1. Mg4La4N4SO3 (space group Cm), +4.5% biaxial strain in the (001) plane, other dimensions held: hybrid DFT (HSE06) computed band gap 1.8 eV
2. manganese monogermanide (space group Pm-3m): PBEsol+DMFT computed band gap 0.0 eV; vs expt.: MnGe (P213): band gap = 0 eV (a metal, no gap)
3. C6H8O4 (space group P1), +2.4% biaxial strain in the (010) plane: rVV10 computed band gap 3.2 eV
4. tetragonal perovskite strontium hafnate: hybrid DFT (HSE06) computed band gap 5.7 eV; vs expt.: SrHfO3 (cubic perovskite, Pm-3m): band gap = 6.1 eV
5. Au2Te2Se (space group C2/m): hybrid DFT (HSE06) computed band gap 0.0 eV
6. Rb2ZnSnTe4 (space group I-42m), -1% uniaxial strain along [001]: sX-LDA computed band gap 1.3 eV
7. RhPtCuAl6 (space group P4mm): hybrid DFT (HSE06) computed band gap 0.0 eV
8. silica (space group P6222): M05-2X computed band gap 10.7 eV; vs expt.: SiO2 (amorphous, fused silica): band gap = 9.0 eV (298 K)
9. Cs2Lu2Bi2S (space group I4/mmm): hybrid DFT (HSE06) computed band gap 0.0 eV
10. Nb2Ti3V4 (space group P-3m1): rSCAN computed band gap 0.0 eV
11. fergusonite yttrium niobate (space group C2/c), -0.75% biaxial strain in the (010) plane: DFT (LDA) computed band gap 3.6 eV; vs expt.: unstrained YNbO4 (C2/c): band gap = 4.4 eV (transmittance)
12. C4H6P10 (space group P21/c): rev-vdW-DF2 computed band gap 0.3 eV
13. ZrSnSe2S2 (space group P-4), at 4.5 GPa: HSE06@PBE computed band gap 1.8 eV
14. Mg2ZrSnN4 (space group P2/m): DFT (r2SCAN) computed band gap 2.0 eV
15. TaTiNb5Pd (space group Immm), +1.2% uniaxial strain along [100]: BEEF-vdW computed band gap 0.0 eV
16. ZnCoSe2 (space group P-4m2): DFT (LDA) (remark: not the ground state) computed band gap 0.0 eV